DFT results

formula & space group & case & method & remark & result & measured \\
\hline
ordered Si₀.₅Ge₀.₅ & No. 164 & +2.4% isotropic strain within the (0001) plane & DFT (PBEsol) & - & lattice parameter a 4.010 Å; lattice constant c 12.82 Å; calculated density 3.749 g/cm³; average nearest-neighbour interatomic distance 2.413 Å; min. Ge–1NN distance 2.443 Å; longest Ge bond length in the first coordination shell 2.474 Å & - \\
RuGe & Pm-3m & - & DFT (LDA) & - & arithmetic mean of the Voigt and Reuss shear moduli 84.45 GPa; E_Hill 227.8 GPa; elastic constant C11 458.3 GPa; elastic constant C12 147.9 GPa; elastic constant C44 54.80 GPa; νH 0.349 & - \\
Ti₂Fe₄PbC & No. 166 & - & DFT (PBEsol) & - & average volume per atom 12.5 A^3/atom & - \\
rock-salt hafnium monocarbide & - & -1% isotropic strain within the (001) plane & DFT (PBEsol) & - & wavenumber of the lowest-lying optical phonon at the Brillouin zone centre (negative if imaginary) 434.6 cm^-1 & - \\
ordered In₀.₂₅Ga₀.₇₅Se₀.₇₅S₀.₂₅ & No. 156 & +1.5% uniaxial deformation along [11̄00] & r2SCAN+rVV10 & - & strain-induced change in total energy 1.480 meV per atom; axial stress under uniaxial loading (tensile positive) 1.267 GPa & - \\
TiV4Si3 & I4/mcm & - & revTPSS & - & formation energy -0.65 eV per atom & - \\
ordered Ba₀.₅Sr₀.₅RuO₃ & No. 44 & at 5 gigapascals & DFT (PBEsol) & - & magnetic moment per atom 0.33 Bohr magnetons per atom & - \\
In₆AlP₅As₂ & No. 107 & - & DFT (PBEsol) & - & average volume per atom 20.7 A^3/atom & - \\
ordered Ta₀.₅Nb₀.₅O₂ & No. 14 & +1.5% uniaxial deformation along [100] & SevenNet-0 (machine-learned potential) & - & average volume per atom 12.2 A^3/atom & - \\
MnPt₅Ni₆ & No. 123 & - & MS2 & - & N(E) within ~0.4 eV of EF 0.857 states/eV per atom; electron spin polarization in an energy window around EF -32.54 %; largest local magnetic moment (spin contribution) 3.591 Bohr magnetons & - \\
iridium (Ir) & - & - & DFT (PBEsol) & - & elastic constant C44 285.6 GPa; νH 0.243; polycrystalline longitudinal elastic wave velocity vl 5.619 km s⁻¹; transverse acoustic velocity vT in polycrystalline form 3.275 km s⁻¹; θD^el 448.0 K & C44 262 GPa (fcc), Poisson's ratio 0.25 (polycrystal, 298 K), longitudinal speed of sound 5.38 km/s (298 K), transverse speed of sound 3.14 km/s (cubic, 0 K), Debye temperature 425 K (fcc, 0 K) \\
half-Heusler LuPtBi & No. 216 & - & DFT (LDA) & - & formation energy -1.01 eV per atom & - \\
lithium nitride hydride (Li₄NH) & No. 88 & - & DFT (PBEsol) & - & static dielectric constant 11.8 & - \\
La₂Ti₂O₅S & No. 123 & - & DFT (PBE) & doubtful: it includes the strain energy of another functional's geometry & formation energy -2.85 eV per atom & - \\
MoRu9 & P-6m2 & -0.5% biaxial strain in the (0001) plane & PET-OMat-S (machine-learned potential) & - & average volume per atom 13.9 A^3/atom & - \\
monoclinic hafnium dioxide & No. 14 & - & DFT (PBEsol) & - & arithmetic mean of the Voigt and Reuss shear moduli 100.5 GPa; E_Hill 257.7 GPa & shear modulus 109.2 GPa (powder, sonic resonance at room temperature), Young's modulus 240 GPa (monoclinic, 298 K) \\